compound  symmetry  system  measured  functional  remark  result
Ni₃CoBaO₈  #166  -  -  PBEsol  -  lowest optical-branch frequency at the BZ center (negative for an imaginary mode) 63.56 1/cm
Pt₃RhLa₂Ge₄  #115  -  -  r²SCAN  doubtful  density of states N(E) averaged over approximately EF ± 0.2 eV 0.551 states/eV per atom
PbAg2GeO4  I222  -  -  mBEEF  -  enthalpy of formation -1.04 eV/atom
HgZnMg₂Se₄  #8  +2% strain applied along the [100] axis  -  HSE06  -  longest Se bond length in the first coordination shell 2.685 Å; avg. transverse strain εT -0.593 %
VPd5Si  P4/mmm  on the lattice of TiPd5Si  -  PBEsol  -  computed band gap 0.00 eV
A15 Nb3Al  Pm-3n  at 4.5 GPa  Nb3Al (Pm-3n) at ambient pressure: band gap = 0 eV (a metal, no gap)  PBEsol+DMFT  -  computed band gap 0.00 eV
A15 trivanadium silicide  #223  +1.5% strain applied along the [111] axis  -  LDA  -  density of states N(E) averaged over approximately EF ± 0.2 eV 1.505 states/eV per atom
MoNb₂Ta₂P₅  #187  -  -  r²SCAN  -  density of states N(E) averaged over approximately EF ± 0.4 eV 0.287 states/eV per atom
VTa₄B₆  #65  -  -  r²SCAN  -  unit-cell parameter a 3.114 Å; b lattice parameter 22.50 Å; cell length c 3.255 Å; density ρ 12.23 g/cc; mean distance to the closest neighbouring atom 2.056 Å
SnZr₂S₂Se₄  #156  in the Zr₂TiS₂Se₄ lattice  -  mBEEF  -  computed smallest direct gap 1.031 eV
GaNiPtIr  #129  -  -  LDA  -  density of states N(E) averaged over approximately EF ± 0.2 eV 1.165 states/eV per atom; spin polarization around the Fermi energy -14.15 %; largest single-site spin moment (m_max) 0.377 μ_B
CdMgTe₂  #123  -  -  r²SCAN  -  Debye temperature from elastic constants 235.9 K
CoRh₅  #123  -2% strain applied along the [001] axis  -  PBEsol+DMFT  -  computed band gap 0.00 eV
Mg2Cd5STe6  Cm  +2% uniaxial strain along [010]  -  r²SCAN  -  computed smallest direct gap 1.443 eV
SnPbS₂  #38  biaxially strained by -0.5% in the (001) plane  -  rSCAN  -  hole conductivity effective mass (directional harmonic mean) 0.213 mₑ
PbIn₂Ni₅  #139  -  -  PET-OMat-S (machine-learned potential)  -  C44 66.63 GPa; ν (Hill average) 0.386
Bi₂SrS₄  #63  -  -  PBE0  -  lowest photon energy hν with α ≥ 10 μm⁻¹ 3.026 eV; spectral reflectance at 589 nm 29.37 %; optical constant n at 589 nm 3.366; Im(ñ) at 589 nm 0.009; optical constant n at 193 nm 1.223; Im(ñ) at 193 nm 2.038
Y2ScAlN4  Pmm2  -  -  HSE06  -  computed smallest direct gap 1.409 eV
Al₁₀GaInN₁₀As₂  #1  +3% strain applied along the [100] axis  -  rMS-RPBEl  -  density of states N(E) averaged over approximately EF ± 0.4 eV 0.045 states/eV per atom
Ru₂VTi₃Si₄  #38  +3% strain applied along the [010] axis  -  r²SCAN  -  volume per atom 14.5 Å^3/atom
Sr₃B₂O₆  #167  -  volume = 13.48 Å³/atom (diffraction)  r²SCAN  -  volume per atom 13.5 Å^3/atom
InAu₃Sb₂  #63  -1% strain applied along the [100] axis  -  PBEsol  -  volume per atom 22.7 Å^3/atom
Ni₂Te₃  #148  -  -  PBEsol  -  density of states N(E) averaged over approximately EF ± 0.2 eV 0.552 states/eV per atom; G_Hill 34.62 GPa; Hill-averaged Young's modulus 90.99 GPa; C11 145.2 GPa; C12 65.04 GPa; C13 55.51 GPa
HgZnCdMgTe₄  #25  -  -  r²SCAN  -  B0 42 GPa